| Crystal | Space group | System | Functional | Result | measured |
|---|---|---|---|---|---|
| β-NaFeO2-type MgSnN₂(100) surface | - | d_slab = 8.9 Å | DFT (r2SCAN) | computed band gap 0.5 eV | bulk MgSnN2 (alloy, Fm-3m): band gap 2.3 eV |
| ordered K₀.₆Na₀.₄I(010) surface | Immm | d_slab = 13.7 Å | DFT (PBEsol) | electron affinity 1.9 eV | - |
| Pb₄Sn₄S₂Te₅Se | P2/m | - | DFT (PBEsol) | volume 30 Å³ per atom | - |
| NaCl-type NpSe(110) surface | - | d_slab = 8.0 Å | DFT-LDA | work function 3.3 eV | - |
| CuNi₅Te₈ | I4̄m2 | magnesium on the nickel site (MgNi) (4-fold site), 1-in-10 replacement | BLYP | density of states within about 0.4 eV of the Fermi level 0.647 states/eV per atom | - |
| orthorhombic Cd₂SnO₄ | - | - | evGW@r2SCAN | computed widest gap near the Fermi level 1.915 eV; computed gap between filled and empty levels 1.915 eV | - |
| 3R-CuAlO₂ | - | lead on the copper site (PbCu), x_Pb = 11.1% | hybrid DFT (HSE06) | computed gap between filled and empty levels 0.000 eV | - |
| Ca₂Pt₄CuGe₃ | P4̄m2 | neutral calcium monovacancy (VCa), 30-atom host supercell, chemical potentials taken from the elemental phases | DFT (PBEsol) | defect formation energy 3.5 eV | - |